ScMn6Sn4Ge2 in P6/mmm was studied in DFT (PBE), where its mean atomic volume equals 16 Å3/atom. Within r2SCAN+SOC, RuPd3Ge2Si2 in P4mm is found to have a total magnetic moment per atom of 0.1 μB/atom. Within hybrid DFT (HSE06), ordered Mg0.5Cd0.5Se in Amm2 is found to have a mean atomic volume of 29 Å3/atom. Within BEEF-vdW, TiAg2Al5 in I4/mmm is found to have a computed energy gap of 0.0 eV. Within DFT (r2SCAN), Rh2RuAl4 in R3m is found to have a ΔHf of -0.4 eV/atom. Within G0W0+BSE, AgLiWO4 in I-4 is found to have a binding energy of the lowest Q = 0 exciton of 1.376 eV, a spectral position of the lowest-energy bright exciton of 4.251 eV and a refractive index at 589 nm including excitonic effects of 1.864. Within r2SCAN+D3(BJ), C8H4N2O2 in P21/c is found to have a mean atomic volume of 11 Å3/atom. In experiments on it, the volume is 10.21 Å³/atom (173 K, diffraction). MgSnP2O8 in C2/m was studied in hybrid DFT (HSE06), where its computed Eg^dir equals 4.998 eV. Within DFT (PBEsol), Cd5Al2 in I4/mmm (at a pressure of 2.5 GPa) is found to have an optical reflectivity at a wavelength of 589 nm of 82.12 %, an index of refraction at 589 nm of 2.301, a k at 589 nm of 6.370, an index of refraction at 193 nm of 0.175 and a k at 193 nm of 1.740. K3WO4F in P-43m was studied in DFT (PBEsol), where its computed Eg^dir equals 4.590 eV. Heusler Mn2VAl in Fm-3m was studied in PBEsol+DMFT, where its max. long-lived d moment (PM state) equals 0.858 Bohr magnetons, its largest instantaneous d-electron local moment equals 2.123 Bohr magnetons and its m*/m_band equals 1.964. C6H16ClN in P31c (at a pressure of 1.5 GPa) was studied in r2SCAN+D3(BJ), where its volumetric change equals -8.386 %. Sc4CSeS2 in Fmmm was studied in DFT (r2SCAN), where its a-axis length equals 7.314 Å, its b lattice parameter equals 7.318 Å, its cell length c equals 10.32 Å, its D_calc equals 4.026 g cm⁻³ and its average distance from each atom to its closest neighbor equals 2.441 Å. Within DFT (PBEsol), Y2AgCd in P4/mmm (biaxially strained by +3.6% in the (001) plane, cell otherwise fixed) is found to have a density of electronic states g(E) within roughly 0.2 eV on either side of the Fermi level of 0.975 states/eV per atom, a mean magnitude of the group velocity on the Fermi surface of 2.895 10⁵ m/s, a strain energy of 26.19 meV per atom and a ⟨σ∥⟩ (tension positive) of 4.634 GPa. Within PET-OMAD-S (machine-learned potential), Al2B2P3N in P3m1 is found to have a Hill shear modulus of 76.77 GPa, a Hill-averaged Young's modulus of 193.1 GPa, a second-order elastic constant C11 of 216.9 GPa, a second-order elastic constant C12 of 56.38 GPa, a second-order elastic constant C13 of 95.50 GPa and a second-order elastic constant C33 of 298.0 GPa. ordered Ti0.25Zr0.75SSe in P3m1 was studied in HSE06+D3, where its computed energy gap equals 0.9 eV.